* tetragonal rutile tin(IV) oxide, at 12 GPa: GW (G0W0 from PBE) theoretical band-gap energy 3.06 eV; vs lab value: SnO2 (rutile, P42/mnm) at ambient pressure: band gap 3.62 eV (298 K)
* LiBGeS₄ in I4̄: HSE06@PBE theoretical band-gap energy 3.57 eV
* zinc-blende aluminum monophosphide, at 1 GPa: DFT-PBEsol theoretical band-gap energy 1.43 eV; vs lab value: AlP (zincblende, F-43m) at ambient pressure: band gap 2.45 eV (298 K, indirect)
* BeCdSSe in P3m1, -0.75% biaxial strain in the (0001) plane: DFT-PBEsol theoretical band-gap energy 0.90 eV
* boron nitride (BN) in F4̄3m: GW (G0W0 from PBE) theoretical band-gap energy 6.05 eV; vs lab value: band gap 6.4 eV (zincblende, 300 K)
* zinc-blende MgSe in F-43m: GW (G0W0 from PBEsol) theoretical band-gap energy 4.06 eV; vs lab value: band gap 4.05 eV (zinc blende, 300 K)
* SrPd in Cmcm: DFT-PBEsol theoretical band-gap energy 0.00 eV
* antifluorite Na2Se in Fm-3m, +2% biaxial strain in the (110) plane, other dimensions held: GW (G0W0 from PBE) theoretical band-gap energy 3.45 eV
* half-Heusler HfNiSi: DFT-HSE06 theoretical band-gap energy 0.91 eV
* KZnSb in P6̄m2: GW (G0W0 from PBEsol) theoretical band-gap energy 1.15 eV
* InAl₂P₃ in Imm2: PBEsol+SOC theoretical band-gap energy 1.41 eV
* alpha2-trititanium aluminide: SCAN theoretical band-gap energy 0.00 eV; vs lab value: band gap 0 eV (metallic, no gap)
* ordered Sc₀.₅Al₀.₅N in R3m, +1.6% uniaxial strain along [1-100]: BLYP theoretical band-gap energy 3.08 eV
* vacancy-ordered double perovskite rubidium hexabromotellurate(IV) in Fm3̄m: r²SCAN+rVV10 theoretical band-gap energy 2.02 eV; vs lab value: optical gap 2.0 eV (300 K, diffuse reflectance)
* CdZnS2 in R3m: HSE06@PBE theoretical band-gap energy 2.37 eV
* AlBAs₂ in P4̄m2, +1% uniaxial strain along [100], other dimensions held: HSE06@PBE theoretical band-gap energy 1.28 eV
* wurtzite GaN in P63mc: HSE06@PBE theoretical band-gap energy 3.20 eV; vs lab value: band gap 3.39 eV (2H, 300 K)
* zinc-blende AlAs in F-43m, -0.75% biaxial strain in the (110) plane: GW (G0W0 from LDA) theoretical band-gap energy 1.82 eV; vs lab value: unstrained AlAs (zincblende, F-43m): band gap 2.15 eV (298 K)
* zinc-blende indium monophosphide in F4̄3m, -3% uniaxial strain along [001]: DFT-HSE06 theoretical band-gap energy 1.40 eV; vs lab value: unstrained InP (F-43m): band gap 1.35 eV (300 K)
* γ-titanium monoaluminide, -1.5% biaxial strain in the (001) plane: optB88-vdW theoretical band-gap energy 0.00 eV; vs lab value: unstrained TiAl (phase not stated): band gap 0 eV (metallic, no gap)
* MgTi₃B₈ in P6/mmm: DFT-r2SCAN theoretical band-gap energy 0.00 eV
* hexagonal La2O2S in P-3m1: HSE06@PBE theoretical band-gap energy 4.28 eV
* Os in P63/mmc, +0.75% shear strain between [0001] and [1-100]: DFT-PBE theoretical band-gap energy 0.00 eV; vs lab value: unstrained Os (P63/mmc): band gap 0 eV (a metal, no gap)
* ordered Cd₀.₅Zn₀.₅Se in R3m: HSE06@PBE theoretical band-gap energy 1.58 eV; vs lab value: Cd0.5Zn0.5Se (alloy, F-43m): band gap 2.1 eV (experimental value quoted from Adachi's 2009 compilation)
* ordered AlP₀.₅As₀.₅ in P3m1, +3.6% biaxial strain in the (0001) plane, other dimensions held: GW (G0W0 from PBE) theoretical band-gap energy 2.24 eV
* Rb₂NaRhF₆ in Fm3̄m, on the lattice of K2NaRhF6: DFT-HSE06 theoretical band-gap energy 4.55 eV
* dialuminum trisulfide (Al₂S₃) in R3̄c: HSEsol theoretical band-gap energy 3.34 eV; vs lab value: Al2S3 (P61): band gap 4.1 eV
* lanthanum hexaboride (LaB₆) in Pm3̄m, -2.4% biaxial strain in the (001) plane: DFT-PBEsol theoretical band-gap energy 0.00 eV
* ordered Sn₀.₅Ge₀.₅O₂ in Cmmm: DFT (LDA) theoretical band-gap energy 0.88 eV
* cubic strontium dichloride, -4.5% uniaxial strain along [111], other dimensions held: HSE06@PBE theoretical band-gap energy 6.81 eV; vs lab value: unstrained SrCl2 (Fm-3m): band gap 7.5 eV (Cl K and L2)
* TaWSi4 in P4/mmm: RPBE theoretical band-gap energy 0.00 eV
* Ca₂ZnN₂ in I4/mmm, +0.8% biaxial strain in the (001) plane: GLLB-SC theoretical band-gap energy 2.40 eV; vs lab value: unstrained Ca2ZnN2 (crystalline Ca2ZnN2, I4/mmm): band gap 1.6 eV (powder)